Computed values

Crystal, Symmetry, Case, Method, Result, expt.
trigonal KScSe2, "P-3m1, No. 164", -, HSE06 hybrid DFT, calculated smallest direct gap 2.859 eV, -
trigonal BiSc3In2N6, "P3m1, No. 156", -, evGW0@PBEsol, calculated smallest direct gap 2.357 eV, -
trigonal Mg2CdO3, "P-3m1, No. 164", "biaxial ε∥ = -1.6%, (10-10) plane", revM11, calculated smallest direct gap 9.843 eV, -
tetragonal Li2ZnPbO4, "I-42m, No. 121", at the lattice parameters of Li2CdPbO4, HSE06 hybrid DFT, calculated smallest direct gap 1.862 eV, -
triclinic Ru3As7P5, "P1, No. 1", +2% axial strain in the [010] direction, PBE0, calculated smallest direct gap 2.386 eV, -
tetragonal MgScNO, "P4/mmm, No. 123", +1.2% axial strain in the [001] direction, HSE06 hybrid DFT, calculated smallest direct gap 1.972 eV, -
monoclinic HgTl2PbCl4, "C2/m, No. 12", "biaxial ε∥ = -1%, (100) plane", AM05, calculated smallest direct gap 2.440 eV, -
rock-salt MgSe, Fm-3m, -1.2% uniaxial strain along [001], WC, calculated smallest direct gap 2.484 eV, "unstrained MgSe (zinc blende, F-43m): band gap 4.05 eV (300 K)"
orthorhombic Ag2GeTe2O, "Cmc21, No. 36", -, HSE06 hybrid DFT, calculated smallest direct gap 0.879 eV; hole mass (harmonic mean over directions) 0.537 m_e, -
Al2SiTe, I-42d, -, DD-RSH-CAM, calculated smallest direct gap 1.551 eV, -
tetragonal PbTiO3, P4mm, +2% biaxial strain in the (110) plane, r2SCAN meta-GGA, calculated smallest direct gap 3.169 eV, -
trigonal ZnHfN2, "P3m1, No. 156", +1.5% axial strain in the [0001] direction, GW (G₀W₀@r2SCAN), calculated smallest direct gap 3.453 eV, -
orthorhombic CsRbLi2Zn2O4, "C222, No. 21", -, TASK, calculated smallest direct gap 4.222 eV, -
rhombohedral ordered Ba0.5Ca0.5Te, "R3m, No. 160", -, SCAN, calculated smallest direct gap 2.403 eV, -
orthorhombic CdP2 (cadmium diphosphide), "Pna21, No. 33", "biaxial ε∥ = -1.2%, (001) plane", optB86b-vdW, calculated smallest direct gap 1.631 eV, "unstrained CdP2 (P43212): band gap 2.02 eV (single crystal, 293 K)"
AlN, F-43m, at 4 GPa, HSE06 hybrid DFT, calculated smallest direct gap 5.749 eV, "AlN (F-43m): smallest direct gap 5.93 eV (film, spectroscopic ellipsometry)"
Al3BN2P2, P-4m2, "+2.4% biaxial strain in the (001) plane, other dimensions held", HSE06 hybrid DFT, "calculated smallest direct gap 1.325 eV; energy relative to the unstrained cell 16.07 meV/atom; mean in-plane stress, positive in tension 7.980 GPa", -
trigonal Ga5AlP4As2, "P3m1, No. 156", -, M06-SX, calculated smallest direct gap 1.752 eV, -
tetragonal GaN (gallium nitride), "P42/mnm, No. 136", -, HSE06 hybrid DFT, calculated smallest direct gap 3.233 eV, "GaN (P63mc): band gap 3.3 eV (0 K, direct)"
Ba2LaTaO6, R-3, -3% biaxial strain in the (0001) plane, HSEsol, calculated smallest direct gap 5.180 eV, -
rhombohedral Na2SrPbCl6, "R3, No. 146", -, DSH, calculated smallest direct gap 6.954 eV, -
monoclinic Au2GeS3, "Cc, No. 9", -, HISS+SOC, calculated smallest direct gap 1.920 eV, -
BaCu2GeS3Se, P1, -, HSE06 hybrid DFT, calculated smallest direct gap 1.892 eV, -
tetragonal ScGaAlN3, "I4mm, No. 107", -, PBE0, calculated smallest direct gap 2.748 eV, -